Calculated properties

2H-Si
functional: SCC-DFTB (tight binding)
Debye temperature from elastic wave velocities: 628.3 K
experiment: Si (Fd-3m): Debye temperature = 645 K (compiled low-temperature limit)

orthorhombic As4Cd2GaTa (Pmm2)
functional: r²SCAN
Debye temperature from elastic wave velocities: 194.0 K

trigonal In2N3Y (P-3m1)
functional: revPBE
Debye temperature from elastic wave velocities: 464.5 K

MgHgS2 (R3m)
functional: vdW-DF-cx
Debye temperature from elastic wave velocities: 190.4 K

tetragonal GeSi3 (P-4m2)
functional: vdW-DF-cx
Debye temperature from elastic wave velocities: 512.1 K

monoclinic Al4As3Sb (Cm)
functional: SevenNet-0+D3(BJ) (machine-learned potential)
Debye temperature from elastic wave velocities: 304.1 K

monoclinic Se4WZr (Pc)
functional: GFN1-xTB (tight binding)
remark: doubtful: it relaxed to a cell whose proportions differ from the given one's by over 8%
Debye temperature from elastic wave velocities: 235.9 K

fcc Hf
functional: GGA-PBEsol
Debye temperature from elastic wave velocities: 222.3 K
experiment: Hf (phase not stated): Debye temperature = 252 K (low temperature limit)

tetragonal O6Pb2SnTi (P4mm)
functional: GGA-PBE
Debye temperature from elastic wave velocities: 268.2 K

trigonal As2CaMg2 (P-3m1)
functional: r2SCAN+D4
Debye temperature from elastic wave velocities: 402.0 K

trigonal LaS3Y (P3m1)
functional: GGA-PBEsol
Debye temperature from elastic wave velocities: 236.8 K

Ni (Fm-3m)
functional: GGA-PBEsol
Debye temperature from elastic wave velocities: 520.7 K
experiment: Debye temperature = 456 K (calorimetric, low-temperature limit)

2H-GeSi
functional: r²SCAN
Debye temperature from elastic wave velocities: 475.2 K

tetragonal NiPd2Zn (P4/mmm)
functional: GGA-PBEsol
Debye temperature from elastic wave velocities: 302.1 K

tetragonal C2HfTa (P4/mmm)
functional: optB88-vdW
Debye temperature from elastic wave velocities: 568.9 K

trigonal Au3CsO2 (P-3m1)
functional: PBEsol+U
remark: doubtful: it relaxed to a cell whose proportions differ from the given one's by over 8%
Debye temperature from elastic wave velocities: 103.9 K